First-principles data

rhombohedral BAl$_6$P$_6$As (R3m, rhombohedral) / revPBE0 / softest optical mode frequency at q = 0 (negative if unstable): 54.19 1/cm
HfZrSn2Te8 (I-4m2) / GAM / formation enthalpy: -0.04 eV per atom
trigonal K$_2$CoO$_2$F (P$\bar{3}$m1, trigonal) / PET-OMat-S (machine-learned potential) / G$_{VRH}$: 46.07 GPa / Young's modulus (Voigt–Reuss–Hill average): 110.6 GPa / elastic stiffness constant C$_{11}$: 114.1 GPa / elastic stiffness constant C$_{12}$: 24.49 GPa / elastic stiffness constant C$_{13}$: 29.90 GPa / elastic stiffness constant C$_{33}$: 167.3 GPa
Ti2NiPd2 (Cm) / AM05 (remark: doubtful: it includes the strain energy of another functional's geometry) / Ti$_2$Ni$_3$–Ti$_2$Pd$_3$ mixing energy (C2/m endmembers as reference): 22.18 meV atom⁻¹
tetragonal Ti$_4$Fe (I4/m, tetragonal), external pressure of 6 GPa / r2SCAN-L / density of states N(E) averaged over approximately E$_F$ ± 0.2 eV: 1.243 states/eV per atom
wurtzite zinc sulfide, (10$\bar{1}$0) biaxial strain, ε = +1% / DFT-r2SCAN / total energy per atom referenced to zero strain: 1.586 meV atom⁻¹ / avg. in-plane stress (+ = tension): 1.423 GPa
monoclinic Zn$_2$Ge$_2$P$_3$Bi (C2, monoclinic) / DFT (LDA) / formation enthalpy: 0.02 eV per atom
isoferroplatinum (FePt$_3$), +3% [110] uniaxial strain, lateral dimensions fixed / DFT-r2SCAN (remark: not the ground state; without LO-TO splitting) / highest Γ-point phonon frequency: 179 1/cm
orthorhombic MgZn$_6$O$_7$ (Imm2, orthorhombic) / DFT-r2SCAN / m$_e$*: 0.22 m0
BiScSeTe2 (R-3m) / optPBE-vdW / V/N: 31.9 A^3/atom
Cs2O (P42/mnm) / PET-OMAD-S (machine-learned potential) / V/N: 34.1 A^3/atom [experiment: Cs2O (R-3m): volume = 33.10 Å³/atom (diffraction)]
Mg4SeTe3 (R3m) / DFT-r2SCAN / softest optical mode frequency at q = 0 (negative if unstable): 32.68 1/cm / mean clamped-ion dielectric constant: 4.825 / directionally averaged long-wavelength refractive index: 2.197 / birefringence Δn (n$_e$ − n$_o$): -0.002
monoclinic HfSn$_2$S$_4$Se$_2$ (Cm, monoclinic), (001) biaxial strain, ε = -1.2% / HSE06+D3(BJ) / theoretical band gap E$_g$: 1.09 eV
TaZnGaGe (I-4m2) / DFT-HSE06 / elastic stiffness constant C$_{13}$: 63.71 GPa / elastic stiffness constant C$_{33}$: 248.9 GPa / elastic stiffness constant C$_{44}$: 71.48 GPa / Poisson's ratio (Hill): 0.256 / longitudinal wave velocity of the polycrystalline aggregate: 4.911 km s⁻¹ / aggregate shear-wave velocity V$_S$: 2.813 km s⁻¹
orthorhombic VNi$_5$ (Cmmm, orthorhombic) / DFT-PBEsol / V/N: 10.6 A^3/atom
cubic SrCu$_5$ (F$\bar{4}$3m, cubic) / DFT-HSE06 / V/N: 16.1 A^3/atom [experiment: SrCu5 (P6/mmm): volume = 16.21 Å³/atom (diffraction)]
hexagonal Sc$_4$InGaN$_2$ (P$\bar{6}$m2, hexagonal) / DFT-HSE06 / density of states N(E) averaged over approximately E$_F$ ± 0.2 eV: 0.411 states/eV per atom
LiFeBr4 (Cmmm) / DFT-HSE06 / theoretical density: 3.833 g/cm3 / mean nearest-neighbour distance: 2.547 Å / lattice parameter a: 8.520 Å / unit-cell edge length b: 10.26 Å / c: 3.792 Å / average nearest-neighbor distance at the 3-coordinate Br site: 2.701 Å
LiMgP (R-3m) / PET-OMAD-S+D3(BJ) (machine-learned potential) / elastic stiffness constant C$_{44}$: 38.11 GPa / Poisson's ratio (Hill): 0.213 / longitudinal wave velocity of the polycrystalline aggregate: 7.464 km s⁻¹ / aggregate shear-wave velocity V$_S$: 4.508 km s⁻¹ / Debye temperature from elastic constants: 576.4 K
GaAl2AsSb2 (P3m1) / DFT (LDA) (remark: doubtful: it includes the strain energy of another functional's geometry) / formation enthalpy: -0.22 eV per atom
HfHgS2 (R-3m) / PET-OMAD-S (machine-learned potential) (remark: without LO-TO splitting) / highest Γ-point phonon frequency: 321 1/cm
tetragonal CsNaLiTaS$_4$ (I$\bar{4}$, tetragonal), external pressure of 3 GPa / DFT-r2SCAN / V/N: 25.3 A^3/atom
cubic Pd (palladium) (Fm$\bar{3}$m, cubic), under uniaxial strain of +0.8% in the [111] direction / r2SCAN-L / V/N: 15.3 A^3/atom [experiment: unstrained Pd (Fm-3m): volume = 14.71 Å³/atom (diffraction)]
Na2TiTeO6 (Fm-3m) / MACE-MPA-0 (machine-learned potential) / incompressibility: 154 GPa
rhombohedral RbOsF$_6$ (R$\bar{3}$m, rhombohedral), at the lattice parameters of CsOsF$_6$ / DFT-r2SCAN (remark: without LO-TO splitting) / highest Γ-point phonon frequency: 670 1/cm
monoclinic AlIn$_3$AsSb$_3$ (Cm, monoclinic) / PET-OMat-S (machine-learned potential) / G$_{VRH}$: 22.14 GPa / Young's modulus (Voigt–Reuss–Hill average): 56.56 GPa / maximum zone-centre phonon frequency ω$_{max}$ of the modelled cell: 303.9 1/cm / In$_4$AsSb$_3$–Al$_4$AsSb$_3$ mixing energy (I$\bar{4}$2m endmembers as reference): 4.571 meV atom⁻¹ / Poisson's ratio (Hill): 0.277 / Vickers hardness (empirical model): 3.343 GPa
In2PbI6 (R3) / vdW-DF-C09 (remark: without LO-TO splitting) / highest Γ-point phonon frequency: 150 1/cm
rhombohedral Pb$_3$SnSTe$_3$ (R3m, rhombohedral), under uniaxial strain of +2% in the [0001] direction / DFT-r2SCAN / V/N: 32.4 A^3/atom
hexagonal Mg$_5$ZnO$_6$ (P$\bar{6}$m2, hexagonal), external pressure of 2 GPa / DFT-PBEsol / V/N: 10.9 A^3/atom
trigonal Co$_2$In$_3$ (P$\bar{3}$m1, trigonal) / DFT-HSE06 (remark: doubtful) / formation enthalpy: 0.00 eV per atom
hexagonal YHfPt$_4$Al$_2$ (P$\bar{6}$m2, hexagonal) / DFT-HSE06 / theoretical band gap E$_g$: 0.00 eV
triclinic LiSrCuCl$_3$F$_3$ (P1, triclinic) / SevenNet-0 (machine-learned potential) (remark: not the ground state) / Debye temperature from elastic constants: 230.2 K